Simulation summary

Ti3NbO8 [P2/m], (010) plane strained biaxially by -0.5% | WC | calculated electronic band gap: 0.00 eV
WC-type MoN [P-6m2], +1% uniaxial strain along [1-100] | PBE | volume per atom: 10.2 Å3/atom [experiment: unstrained MoN (P63mc): volume = 10.01 Å³/atom (diffraction)]
NiCoO2 [R-3m], under biaxial strain of +2.4% in the (11-20) plane, other dimensions fixed | SevenNet-l3i5 (machine-learned potential) (remark: doubtful: it relaxed to a cell whose proportions differ from the given one's by over 8%) | E_strain: 11.08 meV per atom | average in-plane stress (σxx + σyy)/2 (tensile > 0): 7.331 GPa
ordered Ga0.5In0.5Sb [Ima2] | PBEsol | density: 5.629 g cm⁻³ | mean nearest-neighbour (NN) spacing: 2.697 Å | a-axis length: 8.940 Å | lattice constant b: 8.949 Å | cell length c: 12.63 Å
Mg5Ge3H [I4/mcm] | PET-OMAD-S (machine-learned potential) (remark: without LO-TO splitting) | highest phonon wavenumber at q = 0 (without LO–TO splitting): 855 1/cm
Hf2CN [Pmmn], (100) plane strained biaxially by -2.4% | optB88-vdW | volume per atom: 11.7 Å3/atom
Sn2Li2O5 [Ccc2], +1% strain applied along the [010] axis | PBEsol | effective mass of electrons: 0.42 m0
Y2Sc2AlInN6 [P2/m], -4.5% biaxial strain in the (001) plane | r2SCAN | longest center-to-vertex distance in the N coordination polyhedron: 2.336 Å | perpendicular strain ε⊥ along the (001) normal: 2.190 %
K2MnCo2O4 [Cc] | r2SCAN | magnetic moment per atom: 0.00 μ_B/atom
InSc2AlN4 [P3m1] | PET-OMAD-S (machine-learned potential) | ΔHf: -1.20 eV/atom
Hg2MgSeTe2 [P3m1], shear strain of +0.75% between the [0001] and [11-20] directions | r2SCAN | mean nearest-neighbour (NN) spacing: 2.716 Å | minimum distance from Te to its nearest neighbors: 2.781 Å | longest center-to-vertex distance in the Te coordination polyhedron: 2.838 Å
Ti2NbAl5 [Pmm2] | PBEsol | a-axis length: 3.880 Å | lattice constant b: 3.998 Å | cell length c: 8.116 Å | density: 4.267 g cm⁻³ | mean nearest-neighbour (NN) spacing: 2.738 Å
cubic strontium magnesium tungstate, at 2 GPa | LDA | calculated Eg (direct): 2.899 eV [experiment: Sr2MgWO6 (I4/m) at ambient pressure: optical gap = 3.6 eV (onset of absorption, approximate)]
cubic perovskite strontium stannate, at 2.5 GPa | PBEsol | a-axis length: 4.035 Å | density: 6.429 g cm⁻³ | mean nearest-neighbour (NN) spacing: 2.185 Å | minimum distance from Sr to its nearest neighbors: 2.853 Å | longest center-to-vertex distance in the Sr coordination polyhedron: 2.853 Å | ΔV/V0: -1.506 % [experiment: SrSnO3 (perovskite, Pnma) at ambient pressure: density = 6.434 g/cm³ (from unit-cell volume)]
SnHg2NiLi4 [R3m], -0.8% strain applied along the [0001] axis | PET-OMat-S (machine-learned potential) | E_strain: 0.248 meV per atom | uniaxial stress (tension positive): -0.593 GPa
wurtzite SiGe [P63mc], +1.2% biaxial strain in the (0001) plane | r2SCAN | volume per atom: 21.7 Å3/atom
VTiO4 [I-4m2], (110) plane strained biaxially by -2% | MACE-MPA-0 (machine-learned potential) | volume per atom: 11.4 Å3/atom
InS (indium monosulfide) [P6_3/mmc], input structure: wurtzite (B4) | PET-OMat-S (machine-learned potential) (remark: doubtful: it includes the strain energy of another functional's geometry) | ΔHf: -0.35 eV/atom [experiment: InS (Pnnm): formation enthalpy = -33 kcal/mol (298 K)]
CoNiCuAl [I-4m2] | LAK | magnetic moment per atom: 0.50 μ_B/atom
MgZn5O6 [P3m1], +2% biaxial strain in the (0001) plane, other dimensions held | rigid-ion Morse (force field) | E_strain: 9.375 meV per atom | average in-plane stress (σxx + σyy)/2 (tensile > 0): 6.110 GPa
ordered Rb2Zn0.5Hg0.5Cl4 [Pm] | SevenNet-l3i5 (machine-learned potential) (remark: without LO-TO splitting) | highest phonon wavenumber at q = 0 (without LO–TO splitting): 271 1/cm
SnZnSSe [P4/mmm] | PET-MAD-S 1.6 (machine-learned potential) | ΔHf: -0.42 eV/atom
Bi2CrS2Te2, 2D sheet | PBE | D(E) averaged from about 0.2 eV below to about 0.2 eV above EF: 0.558 states/eV per atom | spin polarisation near the Fermi level: 99.97 % | maximum atom-resolved spin moment: 3.578 μ_B
ordered Ba0.25Ca1.75ZnS3 [Pm], lattice fixed to that of BaSr7Zn4S12 | revTPSS | calculated electronic band gap: 2.46 eV